fluorite-type SiO2 (space group Fm-3m) / DFT (PBEsol) / volume: 8.0 Å³/atom; vs experimental value: SiO2 (P3221): volume 12.56 Å³/atom (diffraction)
TlSe (space group I4/mcm) / DFT (r2SCAN) / volume: 27.9 Å³/atom
Cu2FeSnSe4 (space group Fmm2), under biaxial strain of -0.8% in the (100) plane / MACE-MPA-0 (machine-learned potential) / volume: 23.4 Å³/atom
HfPtSe4 (space group P2/m), under biaxial strain of -1.2% in the (100) plane / PBE+D3(BJ) / volume: 22.1 Å³/atom
Zn3S2Se (space group P3m1), under biaxial strain of +2.4% in the (11-20) plane / Stillinger-Weber (force field) / volume: 21.4 Å³/atom
In5Al2GaTe8 (space group C2) / PET-OMat-S (machine-learned potential) / volume: 32.6 Å³/atom
SnCSi6 (space group R3m), +1.5% biaxial strain in the (0001) plane / GFN1-xTB (tight binding) / volume: 20.1 Å³/atom
Re3Co5 (space group Pmm2), under biaxial strain of -1.2% in the (010) plane / DFT (PBEsol) / volume: 11.8 Å³/atom
Ta5NbN6 (space group Cm), [010] axis strained uniaxially by -1% / PET-OMat-S (machine-learned potential) / volume: 11.5 Å³/atom
LiBe2Ge2 (space group P4/nmm) / PET-OMAD-S (machine-learned potential) / volume: 14.2 Å³/atom
GeSi3C3Sn (space group Cm), under biaxial strain of +0.75% in the (001) plane / PET-OMAD-S (machine-learned potential) / volume: 14.1 Å³/atom
layered perovskite Sr2Nb2O7 (space group Cmc21) / DFT (r2SCAN) / volume: 13.9 Å³/atom; vs experimental value: volume 13.58 Å³/atom (diffraction)
TiMoSi4 (space group Amm2), [100] axis strained uniaxially by +0.8% / DFT (PBEsol) / volume: 13.8 Å³/atom
Cd5HgS6 (space group Cm), under biaxial strain of +1% in the (001) plane / PET-OMat-S+D3(BJ) (machine-learned potential) / volume: 25.6 Å³/atom
LaLuCO (space group R3m), [0001] axis strained uniaxially by +3% / DFT (r2SCAN) / volume: 16.8 Å³/atom
Hf2CSi (space group Pmmn), at 3 gigapascals / MACE-MPA-0 (machine-learned potential) / volume: 15.3 Å³/atom
Ho2Co2Hg (space group P4/mbm) / DFT (PBE) / volume: 19.5 Å³/atom
YSc2Al3N6 (space group C2/m) / DFT (PBEsol) / volume: 10.5 Å³/atom
ordered W0.5Mo0.5Se2 (space group Pmmn), [010] axis strained uniaxially by -0.5% / PBE+D3(BJ) / volume: 19.7 Å³/atom
ordered HgS0.8Se0.2 (space group Cm) / Stillinger-Weber (force field) / volume: 25.7 Å³/atom
Li2NbPO6 (space group R3) / MACE-MPA-0 (machine-learned potential) / volume: 10.1 Å³/atom
Ag3CuAl8 (space group C222), under biaxial strain of -1.6% in the (001) plane / DFT (PBE) / volume: 16.9 Å³/atom
Y3InGaN5 (space group R3m) / r2SCAN+rVV10 / volume: 13.1 Å³/atom
SrAl2HfO6 (space group R32) / MACE-MPA-0 (machine-learned potential) / volume: 10.5 Å³/atom
cubic KBH4 (space group F-43m), -1% uniaxial strain along [110] / SevenNet-l3i5 (machine-learned potential) / volume: 12.5 Å³/atom; vs experimental value: unstrained KBH4 (P42/nmc): volume 12.01 Å³/atom (diffraction)
rock-salt PbTe (space group Fm-3m) / DFT (r2SCAN) / volume: 34.7 Å³/atom; vs experimental value: volume 33.36 Å³/atom (120 K, diffraction)
Ni3PSn2Cl (space group R3m), -2% uniaxial strain along [11-20] / DFT (PBE) / volume: 16.8 Å³/atom
ordered CdSe0.5Te0.5 (space group Cm) / DFT (PBEsol) / volume: 24.6 Å³/atom
ordered Ge0.125Si0.875 (space group Amm2) / DFT (PBEsol) / volume: 20.4 Å³/atom
TaZr3Si2Ge2 (space group Pm) / DFT (PBE) / volume: 17.7 Å³/atom
Ba2MgCl4I2 (space group I4/mmm), at 2 gigapascals / DFT (PBEsol) / volume: 33.6 Å³/atom
Bi3Sb2Te5 (space group R-3m), at 3 gigapascals / DFT (PBEsol) / volume: 29.4 Å³/atom